chromium phosphide (CrP), (100)-oriented film, about 9 Å thick, with vanadium in place of the outermost chromium
functional: GGA-PBEsol
magnetization M: 0.24 Bohr magnetons per atom

Zr₄CoPd (101) surface (space group P4/mcc), 6.2 Å thin film
functional: GGA-PBEsol
work function: 3.73 eV

lanthanum indate (LaInO₃) (space group P2₁/m), (010) surface, 4.1 Å thin film
functional: HSE
surface energy γ: 0.80 J/m^2

Sr₂IrZn₇ (space group P4̄m2), neutral v_Zn defect (site 3 of 5), 30-atom host supercell, chemical potentials taken from the elemental phases
functional: SG4
remark: doubtful: it includes the strain energy of another functional's geometry
ΔEf: 1.17 eV

YWN₃ (010) surface (space group Pmc2₁), 11.8 Å thin film
functional: GGA-PBEsol
E_vac − E_VBM: 5.15 eV

Pt₅AgSi (space group P4/mmm), Al_Si defect, 1 out of 4
functional: HSE
electronic density of states near the Fermi level (within about 0.4 eV): 0.543 states/eV per atom

Cd₂SeTe (space group Pm)
functional: r²SCAN
unit-cell edge length a: 7.776 Å
length of lattice vector b: 4.497 Å
c lattice constant: 11.00 Å

VMoPt₄ (space group Pmmm)
functional: r2SCAN-L
calculated VBM–CBM gap: 0.00 eV

Ti₅PtZn₂ (100) surface (space group I4/mmm), 3.8 Å thin film
functional: HSE
remark: doubtful: it includes the strain energy of another functional's geometry
surface energy γ: 1.84 J/m^2

Rb₂KRhCl₆ (space group P3̄m1), neutral Rhᵢ defect, supercell of 30 atoms
functional: HSE
remark: doubtful
calculated width of the largest electronic gap close to EF: 1.075 eV

ZrSnSe4, sheet
functional: GGA-PBEsol
remark: doubtful
E_vac − E_VBM: 5.47 eV

cobalt pyroborate (Co₂B₂O₅) (space group P1̄), Cr_Co defect (site 2 of 2), 1 out of 8
functional: r²SCAN
remark: doubtful: two programs disagree under PBEsol
highest spin magnetic moment among all atomic sites: 2.623 μB

Hf₄NbC₅ (space group I4/m)
functional: r2SCAN+SOC
electronic density of states near the Fermi level (within about 0.4 eV): 0.197 states/eV per atom

RuCo3 (space group P-6m2), (11-20) surface, 7.7 Å film
functional: optPBE-vdW
remark: doubtful: it includes the strain energy of another functional's geometry
surface energy γ: 2.66 J/m^2

KSrNb2O6F (space group Immm), neutral O vacancy (site 2 of 4), 44-atom cell
functional: r²SCAN
mean outward NN displacement Δr around the defect: 0.116 Å
maximum displacement of a host atom from its unrelaxed position: 0.162 Å

SnSSe (space group F4̄3m), Br_S defect, 1 out of 16
functional: GGA-PBEsol
remark: doubtful
substitution energy E_sub: -0.70 eV

La₂ZnPtO₆ (space group C2/m), Ga_Zn defect, 1 out of 4
functional: r2SCAN+D3(BJ)-ATM
remark: doubtful: the moment doesn't fit the electron count, so bands are partly filled on this k-mesh
net magnetic moment of the simulation cell (spin only): 0.850 μB
highest spin magnetic moment among all atomic sites: 0.231 μB

Rb₃AuSn₄ (001) surface (space group Pmmn), 13.1 Å thin film
functional: r²SCAN
surface energy γ: 0.44 J/m^2

TiSiGe (space group Pm)
functional: DFT-LDA
remark: doubtful: the average over energy may be far from the value at the Fermi level itself, and can even change the other way
electronic density of states near the Fermi level (within about 0.4 eV): 0.334 states/eV per atom

CsTiTe₂ (space group C2/c)
functional: SCAN+rVV10
remark: doubtful
electron band mass: 1.68 m0

IrCo2Ga (space group F-43m), Mn substituting for Co (next to 4 Co and 4 Ir), 1 in 16
functional: GGA-PBEsol
substitution energy E_sub: -0.74 eV

VNi2Ga (space group I4/mmm)
functional: GGA-PBEsol
volume: 11.7 Å³ per atom
lab value: VNi2Ga (Fm-3m): volume 12.23 Å³/atom (diffraction)

ScRhPtIn (100) surface (space group I4̄m2), 6.4 Å thin film
functional: HSE
remark: doubtful
work function: 3.93 eV

HfZrSe₂Te₂ (space group P3m1), neutral v_Hf defect (next to 6 Te), 48-atom host supercell, chemical potentials taken from the elemental phases
functional: optB86b-vdW
remark: doubtful: it includes the strain energy of another functional's geometry
ΔEf: 4.31 eV